| compound | space group | case | method | V/N [Å^3/atom] | measured |
|---|---|---|---|---|---|
| monoclinic MgCd2O3 | Cc | - | DFT-r2SCAN | 14.6 | - |
| 1T-HfTe2 | - | at 1.5 GPa | DFT (LDA) | 26.6 | - |
| tetragonal K2NaVO8 | I-42m | - | MACE-MPA-0+D3(BJ) (machine-learned potential) | 14.1 | - |
| cubic AuIn2 | Fm-3m | - | DFT-PBEsol | 23.3 | volume = 22.91 Å³/atom (diffraction) |
| MgLaAg2Hg2 | P-3m1 | - | DFT-PBEsol | 22.4 | - |
| trigonal GaB2NP2 | P3m1 | - | DFT-PBEsol | 11.7 | - |
| tetragonal BSi2As | I-42d | - | r2SCAN+SOC | 16.2 | - |
| rhombohedral CsCd2BO3BrCl | R3 | - | DFT-PBEsol | 27.2 | - |
| orthorhombic SiO2 | C2221 | +3% uniaxial strain along [001] | DFT-r2SCAN | 15.4 | unstrained SiO2 (C2221): volume = 15.08 Å³/atom (diffraction) |
| chalcopyrite CuAlTe2 | - | - | DFT-HSE06 | 27.7 | - |
| orthorhombic MoRu | Pmmn | - | DFT-PBEsol | 14.4 | - |
| tetragonal AgCuMgSiTe4 | I-4 | - | DFT-HSE06 | 29.6 | - |
| cubic Cu3SbS4 | P-43m | - | PET-OMAD-S (machine-learned potential) | 19.0 | Cu3SbS4 (I-42m): volume = 19.55 Å³/atom (diffraction) |
| tetragonal PdNiGaAl | P4mm | - | MS0 | 12.9 | - |
| 1T-SnSe2 | P-3m1 | - | rev-vdW-DF2 | 26.3 | volume = 25.73 Å³/atom (diffraction) |
| Al2S2Te | I41md | - | r2SCAN+D4 | 25.2 | - |
| orthorhombic La2PdGe | Amm2 | - | DFT-r2SCAN | 26.8 | - |
| tetragonal PbHg4Se2Te3 | I-4m2 | - | DFT-r2SCAN | 35.2 | - |
| tetragonal Sr2EuAl | P4mm | - | HISS | 42.3 | - |
| rhombohedral La6CoO12 | R-3 | - | DFT-r2SCAN | 15.6 | - |
| Li3MoO3F3 | R3 | -2% biaxial strain in the (0001) plane | DFT-PBEsol | 9.9 | - |
| monoclinic RbTaSCl4 | C2 | - | DFT (LDA) | 24.7 | - |
| Tl2PdHgCl6 | C2/m | - | DFT-PBEsol | 27.8 | - |
| CrB-type ScSi | - | -3% uniaxial strain along [010] | DFT-r2SCAN | 17.7 | - |
| cubic NbIr3 | Pm-3m | +1% uniaxial strain along [110] | DFT-r2SCAN | 14.9 | unstrained NbIr3 (Pm-3m): volume = 14.75 Å³/atom (diffraction) |
| hexagonal YLaNi4Ga2 | P-6m2 | - | DFT-r2SCAN | 17.3 | - |
| arsenopyrite-type RhP2 | P21/c | - | DFT-r2SCAN | 14.9 | - |
| trigonal Ga2BP3 | P3m1 | - | PET-OMat-S (machine-learned potential) | 17.7 | - |
| orthorhombic Nb2Mo2CN2 | Imm2 | - | SG4 | 11.3 | - |
| NaCl-type BaPo | - | - | DFT-HSE06 | 46.3 | - |
| tetragonal Pt3CuAl2 | P4/mmm | - | HSEsol+SOC | 13.7 | - |
| PtAl3 | P63/mmc | - | MS-B86bl | 16.0 | - |